DFT results

Compound & Space group & System & Functional & Remark & Result & observed \\
\hline
Li$_{2}$EuGeS$_{4}$ & I$\bar{4}$2m, no. 121 & - & DFT-r2SCAN & - & cohesive energy 4.04 eV per atom & - \\
AlCl3 & C2/m & - & rVV10 & - & calculated E$_{g}$ (direct) 4.90 eV & - \\
CrSb$_{2}$ (chromium diantimonide) & Pnnm, no. 58 & - & PBE+U & in its own antiferromagnetic order & magnetic moment per atom 0.0 μB/atom & CrSb2 (I4/mcm): saturation moment per atom = 0.4 μB (saturation moment) \\
Sc$_{5}$Pb$_{3}$ & P6$_{3}$/mcm, no. 193 & - & vdW-DF3-opt2 & - & volume 24 Å³/atom & volume = 23.90 Å³/atom (diffraction) \\
BaMgF$_{4}$ (barium magnesium fluoride) & Cmc2$_{1}$, no. 36 & - & DFT (LDA) & - & single-crystal elastic constant C33 103 GPa; single-crystal elastic constant C44 27.7 GPa; single-crystal elastic constant C66 34.4 GPa & - \\
O'3-sodium nickel oxide & C2/m, no. 12 & - & revTPSS & - & lattice parameter along the a axis 5.353 Å; b-axis length 2.843 Å; lattice constant c 5.572 Å; β 110.58 degrees & a = 5.319, b = 2.845, c = 5.583 Å (Rietveld refinement of powder X-ray and neutron diffraction, on the paper's own axes) \\
Ba$_{3}$GeS$_{5}$ & Pnma, no. 62 & - & PBE+D3 & - & calculated band-gap energy 2.1 eV & band gap = 3.0 eV (orthorhombic, single crystal) \\
alpha-molybdenum disilicide & - & - & MS2 & - & volume 13 Å³/atom & volume = 13.42 Å³/atom (diffraction) \\
Ag2In2GeSe6 & Cc & - & B3LYP & - & lattice parameter along the a axis 13.222 Å; b-axis length 7.827 Å; lattice constant c 13.194 Å; β 108.86 degrees & a = 12.692, b = 7.492, c = 12.644 Å (on the paper's own axes) \\
uvarovite garnet Ca$_{3}$Cr$_{2}$Si$_{3}$O$_{12}$ & - & - & rVV10 & - & incompressibility 150 GPa & bulk modulus = 162 GPa (300 K, Brillouin scattering) \\
alpha-molybdenum trioxide & - & - & vdW-DF3-opt2 & - & lattice parameter along the a axis 14.108 Å; b-axis length 3.697 Å; lattice constant c 3.898 Å & a = 13.867, b = 3.695, c = 3.957 Å (orthorhombic alpha-MoO3, powder, the setting, XRD Rietveld refinement, on the paper's own axes) \\
V (vanadium) & Im$\bar{3}$m, no. 229 & - & r2SCAN+D3 & - & single-crystal elastic constant C33 292 GPa; single-crystal elastic constant C44 16.4 GPa; single-crystal elastic constant C66 16.4 GPa & C44 = 42.55 GPa (single crystal, 293 K, adiabatic) \\
Ba2CuTeO6 & C2/m & - & vdW-DF2 & it relaxed far from the starting structure; without LO-TO splitting & top zone-centre optical mode 588 1/cm & - \\
Eu$_{2}$O$_{2}$(SO$_{4}$) (europium oxysulfate) & C2/c, no. 15 & - & PBE0 & - & spin moment per Eu atom 5.88 μ_B; spin moment per O atom 0.05 μ_B & - \\
α-Sr3(PO4)2 & R-3m & - & SCAN & - & enthalpy of formation -3.2 eV per atom & formation enthalpy = -4129 kJ/mol (298 K) \\
Ag2PdO2 & Immm & on the r2SCAN structure & QSGW with the vertex & - & calculated E$_{g}$ (direct) 2.18 eV & - \\